Calculated properties

wurtzite InAs in P63mc, +1% uniaxial strain along [11-20] by DFT-LDA → energy relative to the unstrained cell 0.594 meV/atom, uniaxial stress, positive in tension 0.714 GPa
InCuSn in F-43m by r2SCAN+rVV10 → energy of formation -0.03 eV per atom
LaIBr<sub>2</sub> in Cmc2<sub>1</sub> by HSE06+D3(BJ) → mean electron mass 1.08 electron masses
Ti<sub>3</sub>Cu<sub>4</sub> in I4/mmm, +2% biaxial strain in the (001) plane by r²SCAN → lowest optical phonon at the zone centre (negative if imaginary) 112.7 cm⁻¹
HfTa<sub>2</sub>N in P4/nmm, at 4 GPa by r²SCAN → lowest optical phonon at the zone centre (negative if imaginary) 75.33 cm⁻¹
ZrSc<sub>2</sub>Al<sub>9</sub> in P-3m1 by PET-OMAD-S (machine-learned potential) → energy of formation -0.48 eV per atom
Mg<sub>5</sub>SSe<sub>4</sub> in R3m by LAK → mean electron mass 0.25 electron masses
TeO3 in R-3c, -1.6% uniaxial strain along [0001] by HSE → calculated band gap 3.02 eV [experimental value: unstrained TeO3 (VF3-type rhombohedral (phase I, beta-TeO3), R-3c): band gap 3.25 eV (powder)]
CuInSiS<sub>4</sub> in I-4 by DFT-LDA → volume 20.4 Å³ per atom
K<sub>2</sub>YBiS<sub>4</sub> in P2/m, +0.75% uniaxial strain along [100] by HSE → calculated smallest direct gap 2.979 eV, energy relative to the unstrained cell 0.355 meV/atom, uniaxial stress, positive in tension 0.572 GPa
Be2SnGeBi2As2 in C2 by PET-OMAD-S (machine-learned potential) → volume 24.7 Å³ per atom
Ag<sub>2</sub>ZnSiS<sub>4</sub> in I-4, +1.6% uniaxial strain along [110] by r²SCAN (remark: without LO-TO splitting) → top optical phonon 497 cm⁻¹
Al2Se2Te in I41md by PET-OMAD-S (machine-learned potential) → shear modulus (Hill average) 17.30 GPa, Young's modulus (Hill average) 41.91 GPa, elastic constant C11 61.42 GPa, elastic constant C12 5.68 GPa, elastic constant C13 12.03 GPa, elastic constant C33 38.16 GPa
BSe in P-3m1 by RPA@r2SCAN → energy of formation -0.28 eV per atom
4Hb-TaS<sub>2</sub>, +1% biaxial strain in the (0001) plane, other dimensions held by r2SCAN+D3(BJ)-ATM → density of states within about 0.4 eV of the Fermi level 0.532 states/eV per atom, energy relative to the unstrained cell 3.055 meV/atom, mean in-plane stress, positive in tension 2.444 GPa
TaTiGe<sub>2</sub>Si<sub>2</sub> in C2 by HSE (remark: doubtful: it includes the strain energy of another functional's geometry) → energy of formation -0.43 eV per atom
Cs2ZnCl2F3 in Cmmm by GGA-PBEsol → transverse speed of sound in a polycrystal 1.848 km/s, elastic Debye temperature 218.7 K
MgZr<sub>3</sub>N in Pmmm, -1.2% biaxial strain in the (100) plane by HSE → calculated band gap 0.00 eV
In<sub>3</sub>Te<sub>4</sub> in R-3m, -1% biaxial strain in the (0001) plane by HSE06+D3(BJ) → volume 28.7 Å³ per atom
YAlO3 in Pnma, -2.4% biaxial strain in the (001) plane, other dimensions held by r²SCAN (remark: without LO-TO splitting) → top optical phonon 799 cm⁻¹
wurtzite-derived Mg<sub>2</sub>SbN<sub>3</sub> by r²SCAN → volume 13.5 Å³ per atom
MgTiGa2 in P4/mmm, on the lattice of MgZrGa2 by r²SCAN → resistivity times mean free path, ρλ (in the basal plane) 16.38 10⁻¹⁶ Ω m², resistivity times mean free path, ρλ (along c) 14.51 10⁻¹⁶ Ω m²
TaNbP<sub>4</sub> in P1 by PBEsol+DMFT → largest lasting moment of a d shell in the paramagnet 0.059 μB, largest instantaneous moment of a d shell 1.695 μB, mass enhancement of the quasiparticles 1.024
Pt<sub>3</sub>IrSi<sub>2</sub> in P-4m2 by r²SCAN (remark: without LO-TO splitting) → top optical phonon 432 cm⁻¹